DFT results

Within DFT (PBEsol), NbPF (space group Cmmm) (uniaxial strain ∥ [010]: -1.2%) is found to have a theoretical band-gap energy of 0.00 eV. BaSe2 (space group I4/mmm) was studied in DFT (PBEsol) (remark: doubtful: it relaxed to a cell whose proportions differ from the given one's by over 8%), where its theoretical band-gap energy equals 0.95 eV. Within RPBE, B2 HfRu (space group Pm-3m) is found to have an enthalpy of formation of -0.76 eV atom⁻¹. When HfRu (Pm-3m) is measured, the formation enthalpy is -183.6 kJ/mol (calorimetry). In2GaAlSbAs3 (space group Pmm2) (uniaxial strain ∥ [010]: +1%) was studied in HSE06 hybrid DFT, where its theoretical minimum direct band gap equals 0.950 eV. YSiGeNbO8 (space group I-4m2) was studied in r2SCAN meta-GGA, where its volume per atom equals 11.5 A^3/atom. WCu2Al (space group Fm-3m) was studied in DFT (PBEsol), where its volume per atom equals 13.3 A^3/atom. SnSi5Ge6 (space group Cm) was studied in SevenNet-l3i5 (machine-learned potential), where its Voigt–Reuss–Hill shear modulus equals 33.39 GPa, its Young's modulus E in the Hill approximation equals 86.41 GPa, its ν_VRH equals 0.294, its Vickers hardness HV from an empirical formula equals 5.042 GPa, its longitudinal sound velocity vl (polycrystalline) equals 5.226 km/s and its S-wave velocity of the polycrystalline material equals 2.824 km/s. Ga2Al3As5 (space group R3m) was studied in DFT (PBE), where its unit-cell edge length a equals 4.059 Å, its cell parameter along the c axis equals 49.67 Å, its ρ equals 4.182 g/cm³, its average nearest-neighbor distance equals 2.483 Å, its smallest first-neighbour distance of aluminum equals 2.481 Å and its maximum first-shell Al–neighbour separation r_max equals 2.485 Å. Within DFT (PBEsol), delafossite ScCuO2 (space group R-3m) (under +2.25% shear between [11-20] and [1-100]) is found to have an average nearest-neighbor distance of 1.888 Å, a smallest first-neighbour distance of oxygen of 1.817 Å and a maximum first-shell O–neighbour separation r_max of 1.817 Å. Within DFT (PBEsol), GaBP2 (space group P-4m2) is found to have a θD^el of 618.8 K. Within DFT (PBE), TaSiC2 (space group P63mc) is found to have a volume per atom of 12.5 A^3/atom. Sb2S3 (space group R-3m) was studied in DFT-LDA, where its volume per atom equals 22.7 A^3/atom. In experiments on Sb2S3 (Pnma), the volume is 24.41 Å³/atom (diffraction). Within r2SCAN+rVV10, monoclinic WP2 ((001) biaxial strain, ε = -1.5%) is found to have an average DOS within approximately ±0.2 eV of the Fermi level of 0.231 states/eV per atom. Sr2HfMnO6 (space group P4/mmm) (on the lattice of Sr2HfTiO6) was studied in DFT (PBEsol), where its net magnetic moment μ equals 0.30 μB/atom. Within DFT (PBE), Hg2PBr (space group R3m) is found to have an enthalpy of formation of -0.22 eV atom⁻¹. Pb5C4Ge (space group R3m) (at p = 6 GPa) was studied in DFT-LDA, where its volume per atom equals 19.0 A^3/atom. MoSeTe (space group P-6m2) was studied in r2SCAN meta-GGA (remark: doubtful: it includes the strain energy of another functional's geometry), where its enthalpy of formation equals -0.50 eV atom⁻¹. A two-dimensional (2D) nanosheet of MnCl2 was studied in r2SCAN meta-GGA (remark: not the ground state), where its largest single-site spin moment (m_max) equals 4.465 μ_B. CdHg4Te5 (space group I-4m2) was studied in Stillinger-Weber (force field) (remark: without LO-TO splitting), where its highest optical phonon frequency at Γ equals 193 1/cm. When Hg0.8Cd0.2Te (alloy, F-43m) is measured, the highest zone-centre phonon is 153.7 cm⁻¹ (film, 30 K, far-infrared reflectivity). Within DFT-LDA, WMoSe2Te2 (space group P-6m2) (remark: without LO-TO splitting) is found to have a highest optical phonon frequency at Γ of 337 1/cm. Within DFT (PBEsol), NbRuCoAg (space group Pmmm) is found to have a volume per atom of 14.1 A^3/atom. HfTiSi2 (space group Pmmm) was studied in DFT (PBE), where its unit-cell edge length a equals 3.771 Å, its b-axis length equals 3.858 Å, its cell parameter along the c axis equals 4.433 Å, its ρ equals 7.275 g/cm³ and its average nearest-neighbor distance equals 2.697 Å. Within DFT (PBEsol), In5Sb3As2 (space group I-4m2) is found to have a minimum optical phonon frequency ω_min at the Γ point (imaginary modes negative) of 32.70 1/cm. Hf2TiN3 (space group Immm) ((001) biaxial strain, ε = -0.8%) was studied in DFT (PBE), where its volume per atom equals 11.0 A^3/atom. Ti2N2O (space group Cmc21) was studied in DFT (PBEsol), where its static relative permittivity equals 11.7. Within LAK, Ni5Cu3Sn4 (space group P3m1) is found to have an average DOS within approximately ±0.4 eV of the Fermi level of 0.360 states/eV per atom. Within PBE+D3(BJ), GaSn11 (space group Cm) (remark: doubtful: it includes the strain energy of another functional's geometry) is found to have an enthalpy of formation of -0.03 eV atom⁻¹. MgO (space group P42/mnm) (+1% uniaxial strain along [001]) was studied in LAK, where its volume per atom equals 12.4 A^3/atom. Experimentally, unstrained MgO (Fm-3m) has a volume of 9.34 Å³/atom (diffraction). A sheet of HfNBr was studied in SCAN, where its theoretical band-gap energy equals 2.30 eV. Within DFT (PBEsol), InAlBi2 (space group R3m) ((0001) biaxial strain, ε = -0.8%) is found to have a unit-cell edge length a of 4.578 Å, a cell parameter along the c axis of 22.72 Å, a ρ of 6.765 g/cm³, an average nearest-neighbor distance of 2.779 Å, a smallest first-neighbour distance of indium of 2.854 Å and a maximum first-shell In–neighbour separation r_max of 2.896 Å. TaNb3P4 (space group Pmm2) was studied in MACE-MPA-0 (machine-learned potential), where its Voigt–Reuss–Hill shear modulus equals 115.6 GPa, its Young's modulus E in the Hill approximation equals 292.6 GPa, its ν_VRH equals 0.266, its longitudinal sound velocity vl (polycrystalline) equals 6.811 km/s, its S-wave velocity of the polycrystalline material equals 3.848 km/s and its θD^el equals 510.9 K. Zr12MnCoTe4 (space group P-62m) ((0001) biaxial strain, ε = +1%) was studied in DFT-LDA, where its volume per atom equals 20.3 A^3/atom.